Simulation summary

half-Heusler ErNiBi (F-43m) | HISS | net spin moment 1.00 Bohr magnetons per atom
SbCuTe₂ (P2₁/m, monoclinic), on the lattice of NbCuTe2 | HSE | calculated bandgap energy 0.00 eV
Ga₂SeS (R3m, rhombohedral), R3m order with 50% unlike pairs | rev-vdW-DF2 | formation energy -0.64 eV/atom
CrPt₂Cd (P4/mmm, tetragonal) | HISS | net spin moment 0.00 Bohr magnetons per atom
OsSn₂ (Fmmm, orthorhombic), on the lattice of FeSn2 | BEEF-vdW | D(E) averaged from about 0.4 eV below to about 0.4 eV above EF 0.693 states/eV per atom
MgCdCo₂O₄ (Cmmm, orthorhombic) | vdW-DF-cx | D(E) averaged from about 0.2 eV below to about 0.2 eV above EF 1.135 states/eV per atom | spin polarization around the Fermi energy -76.65 % | maximum local spin moment 2.488 Bohr magnetons
AuAlBrI₃ (P1, triclinic) | rVV10 | volumetric mass density 5.150 g cm⁻³ | average nearest-neighbor distance 2.529 Å | lattice parameter a 5.987 Å | b-axis lattice constant 6.344 Å | c-axis length 7.158 Å | mean Al-site bond distance (CN = 4) 2.536 Å
ZrTiO₄ (P4̄2₁m, tetragonal), +1% uniaxial strain along [001] | GGA-PBEsol (remark: without LO-TO splitting) | highest phonon wavenumber at q = 0 (without LO–TO splitting) 782 cm-1 [measured: unstrained ZrTiO4 (alloy, Pbcn): highest zone-centre phonon = 799 cm⁻¹ (Raman spectroscopy)]
LaMnO3 (C2/m) | r²SCAN (remark: not the ground state) | volume 12.1 Å³ per atom [measured: LaMnO3 (Pnma): volume = 12.14 Å³/atom (diffraction)]
LaPd₄Al₂ (I4/mmm, tetragonal) | GGA-PBEsol | D(E) averaged from about 0.2 eV below to about 0.2 eV above EF 0.462 states/eV per atom
Hf2NbB6 (P6/mmm) | HSE | D(E) averaged from about 0.2 eV below to about 0.2 eV above EF 0.161 states/eV per atom
MgLi2GeS4 (I-42m) | HSE (remark: doubtful) | average electron effective mass 0.57 m_0
Ba2SnTe3 (P-3m1) | DFT-LDA | shear modulus (VRH average) 20.78 GPa | VRH Young's modulus 53.66 GPa | c11 68.27 GPa | c12 21.26 GPa | c13 36.41 GPa
RhSeSO₈ (Cm, monoclinic) | PBEsol+DMFT | largest persistent d-electron local moment in the paramagnet 0.841 Bohr magnetons | largest instantaneous d-electron local moment 1.429 Bohr magnetons
chalcopyrite ZnGeAs₂, at 1 GPa | r²SCAN | calculated minimum direct energy gap 0.672 eV [measured: ZnGeAs2 (I-42d) at ambient pressure: band gap = 1.15 eV]
HfO₂ (Pmn2₁, orthorhombic), +1.12% shear strain between [100] and [010] | MVS (remark: doubtful) | reciprocal of the direction-averaged inverse hole effective mass 2.961 m_0
Bi₂Se₂S (R3m, rhombohedral) | HSE | average electron effective mass 0.17 m_0
RbMgSb (P4/nmm, tetragonal) | rSCAN | reciprocal of the direction-averaged inverse hole effective mass 0.525 m_0
TaMo₃Se₈ (Imm2, orthorhombic) | vdW-DF2 | D(E) averaged from about 0.4 eV below to about 0.4 eV above EF 0.341 states/eV per atom
TiV₂Mo (Fm3̄m, cubic) | MACE-MPA-0 (machine-learned potential) | c11 260.8 GPa | c12 134.8 GPa | c44 -7.94 GPa
MgMn3SSe3 (P3m1), on the lattice of MgZn3SSe3 | WC | net spin moment 1.82 Bohr magnetons per atom
C₄H₁₁NO₂Te (Pmn2₁, orthorhombic), at 3 GPa | PET-OMAD-S+D3(BJ) (machine-learned potential) | wavenumber of the lowest-lying optical phonon at the Brillouin zone centre (negative if imaginary) 37.15 cm-1
GaPd6Te (P4/mmm) | optB88-vdW | volume 16.4 Å³ per atom
Ti₂Ir₂Co₂CdGa (P4̄m2, tetragonal), on the lattice of Ti2Ir2Co2ZnGa | r²SCAN | net spin moment 0.15 Bohr magnetons per atom
NiW (Pm3̄m, cubic) | GGA-PBEsol | volumetric mass density 15.44 g cm⁻³ | average nearest-neighbor distance 2.568 Å | lattice parameter a 2.966 Å | mean W-site bond distance (CN = 8) 2.568 Å
ZrSi₂ (P6₂22, hexagonal) | HSE | D(E) averaged from about 0.2 eV below to about 0.2 eV above EF 0.326 states/eV per atom | shear modulus (VRH average) 111.4 GPa | VRH Young's modulus 265.2 GPa | c11 295.2 GPa | c12 62.04 GPa | c13 47.85 GPa [measured: ZrSi2 (Cmcm): Young's modulus = 234.8 GPa (ceramic, 293 K, hot pressed, grain size 20-30 um)]
Hf₄TeS (Amm2, orthorhombic) | PET-OMAD-S (machine-learned potential) | shear modulus (VRH average) 67.64 GPa | VRH Young's modulus 169.8 GPa | maximum zone-centre vibrational frequency of the computational cell 291.9 cm-1 | ΔE relative to the P6̄m2 ordered structure (0% unlike pairs) 39.05 meV per atom | νH 0.255 | longitudinal wave speed cL in a polycrystal 4.222 km s⁻¹
TaW₂Cu (Fm3̄m, cubic) | r²SCAN | volumetric mass density 16.39 g cm⁻³ | average nearest-neighbor distance 2.721 Å | lattice parameter a 6.284 Å | mean Cu-site bond distance (CN = 8) 2.721 Å
CoGaGe (P4/nmm), -1.2% biaxial strain in the (001) plane | rMS-RPBEl | D(E) averaged from about 0.2 eV below to about 0.2 eV above EF 0.332 states/eV per atom | spin polarization around the Fermi energy 31.57 % | maximum local spin moment 0.565 Bohr magnetons
Ir₄Sb₄TeS₃ (R3, rhombohedral), on the lattice of Ir4Bi4TeS3 | HSE | average nearest-neighbor distance 2.556 Å | mean Sb-site bond distance (CN = 4) 2.628 Å
TiV₂Cu (P4mm, tetragonal), on the lattice of TiNb2Cu | GGA-PBEsol | calculated bandgap energy 0.00 eV
Ru₃Co₂Al₅ (P2/m, monoclinic) | GGA-PBEsol | volume 12.5 Å³ per atom